Calculated properties

alpha-lithium iodate, biaxially strained by -0.8% in the (0001) plane | PBEsol+D3(BJ) | calculated band-gap energy 3.62 eV; vs measured: unstrained LiIO3 (P63): band gap = 4.43 eV (experimental indirect gap at room temperature)
monoclinic yttria (space group C2/m) | HSE06 | calculated lowest direct bandgap 5.841 eV; vs measured: Y2O3 (cubic, Ia-3): band gap = 5.6 eV
Ti3C2Ta (space group P63/mmc) | r2SCAN+SOC | calculated band-gap energy 0.00 eV
HfRu2P2 (space group I4/mmm) | PET-MAD-S 1.6 (machine-learned potential) | atomic volume 14.4 A^3/atom
InScGe2O7 (space group C2), constrained to the YScGe2O7 lattice | PBEsol | lowest zone-center optical phonon frequency (negative if imaginary) 61.41 1/cm | average high-frequency dielectric constant 4.001 | n_avg (long-wavelength limit, mean over directions) 2.000
PbFI (space group P4/nmm) | RS-DDH | calculated band-gap energy 3.55 eV
magnesium orthovanadate (space group Cmce), biaxially strained by +1.5% in the (100) plane | r2SCAN+rVV10 | calculated band-gap energy 3.70 eV; vs measured: unstrained Mg3V2O8 (Cmce): optical gap = 3.85 eV (fundamental absorption boundary, optical absorption)
V5Ir (space group Cmmm) | r2SCAN+SOC | E_form -0.36 eV atom⁻¹
Ba4SrTe5 (space group R-3m), uniaxial [0001] strain of +2.4% | HSE06 | a 4.895 Å | lattice parameter c 61.87 Å | crystallographic density Dx 4.948 g/cm³ | average nearest-neighbor distance ⟨dNN⟩ 3.487 Å | shortest center-to-vertex distance in the Ba coordination polyhedron 3.521 Å | d_max from Ba to its first coordination shell 3.522 Å
Ti3TaNi2 (space group Fmm2) | SevenNet-0 (machine-learned potential) | atomic volume 15.0 A^3/atom
Ag3VSSe3 (space group R3m) | LDA | atomic volume 26.2 A^3/atom
Co2IrZn (space group P4/mmm) | BEEF-vdW | magnetization M 1.02 Bohr magnetons per atom
FePtCu2 (space group P4mm) | LDA (remark: doubtful: it includes the strain energy of another functional's geometry) | E_form 0.02 eV atom⁻¹
molybdenum(VI) oxide (space group P63), (10-10) plane strained biaxially by +2.4%, remaining dimensions unchanged | PBEsol | strain energy 8.207 meV atom⁻¹ | mean in-plane stress σ∥ (positive = tensile) 4.272 GPa
SnCdSeTe (space group Pm), constrained to the SnGeSeTe lattice | r²SCAN (remark: without LO-TO splitting) | highest-frequency Γ mode without LO–TO splitting 135 1/cm
VS2 (space group P63mc) | r2SCAN+D3(BJ) (remark: doubtful) | lowest zone-center optical phonon frequency (negative if imaginary) 35.29 1/cm